{"compound": "Ba2GaVO6", "space_group": "Pmm2", "method": "PBE", "remark": "doubtful", "mean electron effective mass [m_e]": 1.08}
{"compound": "low quartz (SiO2)", "method": "MACE-MPA-0 (machine-learned potential)", "energy relative to the Ima2 structure [meV/atom]": 2.89}
{"compound": "MgZn2O3", "space_group": "Imm2", "system": "at 10 GPa", "method": "HSE06@PBE", "computed band gap [eV]": 3.5, "lab value": "MgZn2O3 (alloy, P63mc): band gap = 3.99 eV (film, optical transmission)"}
{"compound": "K7CrSb4", "space_group": "Pmn2_1", "method": "PBE", "net magnetic moment [μB/atom]": 0.1}
{"compound": "WMoN2", "space_group": "P3m1", "system": "+1.5% biaxial strain in the (0001) plane", "method": "PET-MAD-S 1.6 (machine-learned potential)", "volume [Å³/atom]": 10}
{"compound": "W3MoSSe7", "space_group": "P3m1", "system": "+2% biaxial strain in the (0001) plane", "method": "optB88-vdW", "mean electron effective mass [m_e]": 0.47}
{"compound": "Ta7Co3B8", "space_group": "P6/mmm", "method": "PBE", "volume [Å³/atom]": 11}
{"compound": "Ti2TaC2Si", "space_group": "P63mc", "system": "+2.25% biaxial strain in the (0001) plane", "method": "PBE", "lattice constant a [Å]": 3.162, "lattice constant c [Å]": 17.50, "density [g/cm³]": 7.203, "mean distance to the nearest neighbour [Å]": 2.249, "shortest distance from Ti to its first shell of neighbours [Å]": 2.127, "longest distance from Ti to its first shell of neighbours [Å]": 2.223}
{"compound": "GeSiO4", "space_group": "Cmmm", "system": "+2.25% shear strain between [001] and [100]", "method": "HSE06", "computed band gap [eV]": 5.1}
{"compound": "AuAlS2", "space_group": "P-3m1", "method": "LDA", "volume [Å³/atom]": 17}
{"compound": "Ga2PAs", "space_group": "P3m1", "system": "at 3 GPa", "method": "PBE", "lowest optical phonon at the zone centre (negative if imaginary) [cm⁻¹]": 60.82}
{"compound": "Al6As5Sb", "space_group": "P3m1", "method": "GFN1-xTB (tight binding)", "volume [Å³/atom]": 22}
{"compound": "MnCo3", "space_group": "P-6m2", "method": "WC", "density of states within about 0.2 eV of the Fermi level [states/eV per atom]": 1.339, "mean Fermi velocity [10⁵ m/s]": 2.658, "spin polarisation near the Fermi level [%]": -20.23, "largest spin moment on one atom [μB]": 1.671, "lab value": "Co0.75Mn0.25 (alloy, Fm-3m): ordered moment = 0.6 μB (for Co, average moment)"}
{"compound": "GeSi3", "space_group": "R3m", "method": "PBE", "computed smallest direct gap [eV]": 1.056}
{"compound": "AgAuBi2", "space_group": "Immm", "method": "MACE-MPA-0 (machine-learned potential)", "remark": "without LO-TO splitting", "highest zone-center phonon frequency [cm-1]": 128}
{"compound": "YNiBi", "space_group": "F-43m", "system": "on the lattice of YPtBi", "method": "PBE", "remark": "doubtful: the smearing may have much effect on the result; without LO-TO splitting", "highest zone-center phonon frequency [cm-1]": 136}